First-principles data

r²SCAN predicts that a free-standing 2D crystal of ZrHfS4 has a lattice constant a of 3.665 Å, a lattice constant b of 12.69 Å, a mean distance to the nearest neighbour of 2.548 Å, a height between the outermost atoms of 2.889 Å, a shortest distance from Zr to its first shell of neighbours of 2.565 Å and a longest distance from Zr to its first shell of neighbours of 2.572 Å.
PBE predicts that Nb4CN3 (No. 6) has a lattice constant a of 5.367 Å, a lattice constant b of 3.098 Å, a lattice constant c of 6.047 Å, a density of 7.352 g/cm³, a mean distance to the nearest neighbour of 2.060 Å and a β of the conventional cell of 107.0 °.
r²SCAN gives CuAlPt2F12 (P-1) a lattice constant a of 4.966 Å, a lattice constant b of 5.336 Å, a lattice constant c of 8.727 Å, a density of 6.010 g/cm³ and a mean distance to the nearest neighbour of 1.889 Å.
Measurements on Ni6Dy3Si2 (Im-3m) find a = 8.764 Å (X-ray powder diffraction). PBE predicts that Ni6Dy3Si2 (No. 229) has a lattice constant a of 8.754 Å.
PBEsol gives Pt4ZrSr (No. 216) a lattice constant a of 7.583 Å, a density of 14.61 g/cm³, a mean distance to the nearest neighbour of 2.835 Å, a shortest distance from Pt to its first shell of neighbours of 2.681 Å and a longest distance from Pt to its first shell of neighbours of 2.681 Å.
PBEsol predicts that scandium tantalate (No. 115) (under 4 GPa pressure) has a lattice constant a of 3.469 Å, a lattice constant c of 5.095 Å, a density of 7.852 g/cm³ and a mean distance to the nearest neighbour of 2.012 Å.
PBEsol predicts that SnHf2Pb3O9 (No. 156) has a lattice constant a of 5.800 Å, a lattice constant c of 7.203 Å, a density of 9.824 g/cm³ and a mean distance to the nearest neighbour of 2.115 Å.
PBE predicts that TlCr2B2 (No. 58) has a lattice constant a of 7.399 Å, a lattice constant b of 11.29 Å and a lattice constant c of 2.980 Å.